Calculated properties

## HgMg2SeTe2 in I-4m2
PBE results
Debye temperature from elastic constants: 173.7 K

## MoCu in P4/mmm
PBE results
Debye temperature from elastic constants: 330.7 K

## GaAlSb2 in R3m
PBEsol results
Debye temperature from elastic constants: 267.3 K

## rock-salt neodymium monosulfide
PBE results
Debye temperature from elastic constants: 286.6 K

## GaAs in P63/mmc
CHGNet 0.3.0 (machine-learned potential) results
Debye temperature from elastic constants: 123.4 K
experiment: GaAs (F-43m): Debye temperature 344 K (0 K)

## rhodium metal (Rh) in Fm-3m
PBEsol results
Debye temperature from elastic constants: 518.2 K
experiment: Debye temperature 480 K (compiled low-temperature limit)

## scandium disilicate (Sc2Si2O7) in C2/m, lattice fixed to that of Er2Si2O7
PBEsol results
Debye temperature from elastic constants: 584.7 K

## MgInAlO4 in R3m
PBE results
Debye temperature from elastic constants: 553.4 K

## AlGa2Sb3 in Imm2, at 8 GPa
PBEsol results
Debye temperature from elastic constants: 263.9 K